Calculated properties

[DFT-PBE] rocksalt MgO, +2.4% biaxial strain in the (111) plane, other dimensions held (remark: without LO-TO splitting): maximum zone-center phonon frequency (no LO-TO splitting) = 328 cm-1; vs measured: unstrained MgO (rocksalt, Fm-3m): highest zone-centre phonon = 396 cm⁻¹ (single crystal, 300 K, infrared spectroscopic ellipsometry)
[DFT-PBE] α-quartz SiO₂, -2% biaxial strain in the (0001) plane (remark: without LO-TO splitting): maximum zone-center phonon frequency (no LO-TO splitting) = 1133 cm-1; vs measured: unstrained SiO2 (P3221): highest zone-centre phonon = 1157 cm⁻¹ (1.5 K, infrared reflectivity fit)
[SevenNet-l3i5 (machine-learned potential)] AgCu₃O₂ [R-3m, no. 166] (remark: doubtful: it relaxed to a cell whose proportions differ from the given one's by over 8%; without LO-TO splitting): maximum zone-center phonon frequency (no LO-TO splitting) = 599 cm-1
[PET-MAD-S 1.6 (machine-learned potential)] ThCu₂Ge₂ [P4/nmm, no. 129] (remark: without LO-TO splitting): maximum zone-center phonon frequency (no LO-TO splitting) = 253 cm-1
[DFT-PBEsol] InGa₂Sb₃ [I-4m2, no. 119], +2.4% biaxial strain in the (100) plane (remark: without LO-TO splitting): maximum zone-center phonon frequency (no LO-TO splitting) = 203 cm-1
[MACE-MPA-0 (machine-learned potential)] infinite-layer CaCoO₂ [P4/mmm, no. 123] (remark: without LO-TO splitting): maximum zone-center phonon frequency (no LO-TO splitting) = 437 cm-1
[MEAM (force field)] Fe4Ni3 [Immm] (remark: without LO-TO splitting): maximum zone-center phonon frequency (no LO-TO splitting) = 281 cm-1
[DFT-PBE] NbMo [Cmmm, no. 65], at 8 GPa (remark: without LO-TO splitting): maximum zone-center phonon frequency (no LO-TO splitting) = 260 cm-1